Computed values

In the lab, Au1 Cd1 (trigonal, P31m) shows a density of 14.02 g/cm³ (298 K, X-ray density, X-ray diffraction).
Q: What does PBEsol give for Au1 Cd1 (P-6m2)?
A: The ρ_calc is 14.02 g/cm³, the mean nearest-neighbour distance is 2.888 Å, the lattice constant a is 3.036 Å, the unit-cell edge length c is 4.590 Å and the shortest Au nearest-neighbor distance is 2.888 Å.

Q: What does PBEsol give for Al1 Ga1 In2 Sb4 (R3m) (+2% (0001) biaxial strain)?
A: The strain-induced change in total energy is 7.315 meV atom⁻¹ and the mean in-plane stress σ_∥ (positive = tensile) is 1.794 GPa.

Task: estimate the LDA result for MoP (P-6m2).
Answer: density of states within about 0.2 eV of the Fermi energy 0.375 states/eV per atom and avg. Fermi velocity v_F 6.437 10⁵ m/s

Q: What does PBEsol give for LiSbS2 (C2/c) (+0.5% biaxial strain in the (100) plane)?
A: The longest Li bond length in the first coordination shell is 2.741 Å and the lattice strain Δd/d_0 of the (100) planes is -0.278 %.

Task: estimate the PBE result for SnSi4 (R-3m).
Answer: mean atomic volume 23.2 Å³/atom

Q: What does EAM (force field) give for Co1 Cu1 (Cmmm)?
A: The bulk modulus K is 140 GPa.

Experimentally, KTa0.5Nb0.5O3 (alloy) at ambient pressure has a band gap of 3.6 eV.
Task: estimate the HSE06@PBE result for K2 Nb1 O6 Ta1 (P4/mmm) (under 5 GPa).
Answer: calculated E_gap 3.48 eV

Experimentally, InSb (F-43m) has a shear modulus of 22.1 GPa (isotropic average of measured elastic constants). Experimentally, InSb (zincblende, F-43m) has a Young's modulus of 61.9 GPa (isotropic polycrystal average).
Task: estimate the MACE-MPA-0+D3(BJ) (machine-learned potential) result for wurtzite indium(III) antimonide.
Answer: isotropic shear modulus μ (Hill approximation) 17.65 GPa, Young's modulus (Voigt–Reuss–Hill average) 46.73 GPa, single-crystal elastic constant C11 68.61 GPa, single-crystal elastic constant C12 38.83 GPa, single-crystal elastic constant C13 25.10 GPa and single-crystal elastic constant C33 81.76 GPa

Measurements on unstrained GaN (P63mc) find a band gap of 3.5 eV (bulk).
Q: What does GW (G0W0@PBEsol) give for wurtzite gallium(III) nitride (+0.8% (10-10) biaxial strain)?
A: The calculated smallest direct gap is 2.692 eV.

Q: What does LDA give for hexagonal argentous oxide (P-3m1) (using the Ag2F cell parameters)?
A: The mean nearest-neighbour distance is 2.327 Å and the average O-site bond length (6 nearest neighbors) is 2.327 Å.

Q: What does PBE+D3(BJ) give for In3GaSe4 (P3m1) (+2% uniaxial strain along [11-20])?
A: The mean atomic volume is 28.5 Å³/atom.

Experiment gives unstrained ZrSiO4 (zircon, tetragonal, I41/amd) a highest zone-centre phonon of 1008 cm⁻¹ (Raman spectroscopy).
Task: estimate the rigid-ion Morse (force field) result for ZrSiO4 (F-43m) (on the lattice of GeSiO4) (remark: without LO-TO splitting).
Answer: highest phonon wavenumber at q = 0 (without LO–TO splitting) 1623 cm-1